Computed values

formula & symmetry & measured & method & volume per atom [Å^3/atom] \\
\hline
SnGeTeSe & Pm & - & rev-vdW-DF2 & 27.9 \\
Pb3Se2Te & Immm & - & PBE & 31.8 \\
rock-salt NbC & Fm-3m & volume = 11.16 Å³/atom (diffraction) & LDA & 10.9 \\
K5Sr2As3 & I4/mmm & - & PBE+D3(BJ) & 34.9 \\
GeN4SiZn2 & Pc & - & PET-MAD-S 1.6 (machine-learned potential) & 10.8 \\
tantalum pentoxide & Cmmm & Ta2O5 (Pmmm): volume = 12.73 Å³/atom (diffraction) & BLYP & 14.4 \\
Co2FeSi6 & P-3m1 & - & PBEsol & 12.6 \\
AlInS3 & R32 & - & PBEsol & 19.5 \\